Calculated properties

At the PBEsol level, a (100)-oriented surface of tetragonal Ga2InAsSb2 (space group #119) (film thickness 5.5 Å) shows a ⟨dNN⟩ of 2.765 Å, a film thickness measured between the outermost atomic centers of 3.834 Å and a smallest interatomic separation of 2.610 Å.
According to LDA, a (110)-oriented surface of cubic Fe (space group #225) (film thickness 10.8 Å) (remark: doubtful) has a computed bandgap energy of 0.0 eV. In experiments on bulk Fe (Im-3m), the band gap is 0 eV (a metal, no gap).
At the PBE level, the (11-20) surface of NbVN2 (space group P3m1) (9.3 Å film) shows a surface formation energy of 1.4 J m-2.
At the PBEsol+SOC level, a (0001)-oriented surface of dhcp Au (film thickness 4.8 Å) shows a computed bandgap energy of 0.0 eV. Experimentally, bulk Au (Fm-3m) has a band gap of 0 eV (a metal, no gap).
According to LDA, the (11-20) surface of ScGaN2 (space group R-3m) (9.3 Å film) has an electron affinity χ of 3.2 eV.
At the PBE level, a (10-10)-oriented surface of hexagonal Hf3As2S3 (space group #189) (film thickness 6.2 Å) shows a ⟨dNN⟩ of 2.450 Å, a film thickness measured between the outermost atomic centers of 4.491 Å and a smallest interatomic separation of 2.261 Å.
According to PBE0, hexagonal ordered Mo0.5W0.5S2 (space group #187) (-1% biaxial strain in the (0001) plane) has a computed largest energy gap near the Fermi level of 2.313 eV and a computed energy gap between occupied and unoccupied states of 2.313 eV. As measured, unstrained Mo0.5W0.5S2 (alloy, P63/mmc) has a band gap of 1.4 eV (photoluminescence at ambient conditions).
According to LDA, a (11-20)-oriented surface of rhombohedral TiWC2 (space group #166) (film thickness 4.5 Å) has a density of states N(E) averaged over approximately EF ± 0.2 eV of 0.503 states/eV per atom.
At the PBE level, Cu3Ru (space group Pm-3m) (remark: doubtful: it includes the strain energy of another functional's geometry) shows a ΔH_mix from the Fm-3m end members Cu and Ru of 259.0 meV per atom.
According to PBE, Na2BaMgP2O8 (space group P-3) has an average high-frequency dielectric constant of 2.790, a direction-averaged n(0) of 1.670 and an optical anisotropy Δn (ne − no) of -0.008.
According to PBE, scheelite LaNbO4 has a cell parameter a of 5.435 Å and a unit-cell edge length c of 11.75 Å.
According to PBEsol, the neutral Al vacancy (VAl) (site 3 of 4) in monoclinic InGaAl4N6 (space group #8) (vs. pure elements, 24 atoms/cell) has a formation enthalpy of 9.3 eV.
According to PBEsol, a (110)-oriented surface of tetragonal CoRuAl2 (space group #123) (film thickness 8.2 Å) has a work function Φ of 4.9 eV.
At the PET-OMAD-S (machine-learned potential) level, monoclinic Mg2ZnHgSeTe3 (space group #6) shows a bulk modulus B0 of 40 GPa.
At the HSE06@PBE level, a (110)-oriented surface of tetragonal CsTlClI (space group #99) (film thickness 17.1 Å) shows a computed bandgap energy of 3.3 eV.
According to PBE, monoclinic Zn2SnGeN4 (space group #7) has an average volume per atom of 13 Å³ per atom.
At the r²SCAN level, C replacing N (CN) in trigonal In2NAs (space group #156) (1 in every 9 substituted) (remark: doubtful: it includes the strain energy of another functional's geometry) shows a substitution energy of 1.5 eV.
At the PBE+D3(BJ) level, trigonal Ga2BAl3As6 (space group #157) (remark: doubtful: it includes the strain energy of another functional's geometry) shows a ΔE_mix vs. P3m1 GaAlAs2 and P3m1 BAlAs2 of -30.16 meV per atom.
At the r²SCAN level, a 2D slab of Na2ReI6 shows a magnetic moment of 0.3 μB/atom.
According to MACE-MPA-0 (machine-learned potential), rhombohedral Sb3As4P (space group #160) (remark: doubtful: it relaxed to a cell whose proportions differ from the given one's by over 8%) has an elastic stiffness constant C44 of 15.61 GPa and a max. Γ phonon freq. (computed cell) of 245.5 1/cm.
According to PBEsol, cubic Al3Ag (space group #221) has a density of 4.776 g/cm³, a ⟨dNN⟩ of 2.852 Å, a cell parameter a of 4.034 Å, an average distance from Al to its 12 nearest neighbors of 2.852 Å and an average distance from Ag to its 12 nearest neighbors of 2.852 Å.
At the PET-OMat-S (machine-learned potential) level, a (10-10)-oriented surface of trigonal Sc2InAl3N6 (space group #157) (film thickness 4.9 Å) shows a surface formation energy of 1.5 J m-2.
At the PBE level, a neutral As vacancy in LiBeAs (space group P4/nmm) (48-atom cell) shows an avg. 1NN radial relaxation around the defect (+ outward, − inward) of -0.089 Å and a displacement d_max of the most displaced host atom of 0.179 Å.
At the PBEsol level, a neutral Cr vacancy in a sheet of GeCrTe3 (30-atom cell) shows a work function Φ of 5.1 eV.